First-principles data

1. Ge3Si3N8 [P-6], +2% uniaxial strain along [0001]: PBE0@PBE calculated E_g 5.28 eV
2. WMoS4 [P-6m2, hexagonal], (0001) in-plane biaxial strain of -1.2%: vdW-DF calculated E_g 1.13 eV [experimental value: unstrained WMoS4 (alloy, P63/mmc): band gap 1.4 eV (photoluminescence at ambient conditions)]
3. GaAlO3 [R3c, rhombohedral]: LAK calculated E_g 4.65 eV [experimental value: GaAlO3 (alloy, R-3c): band gap 6.45 eV (film, XPS energy-loss onset)]
4. SnSiO4 [Cmmm, orthorhombic], biaxially strained by -3% in the (001) plane, cell otherwise fixed: r²SCANh calculated E_g 4.69 eV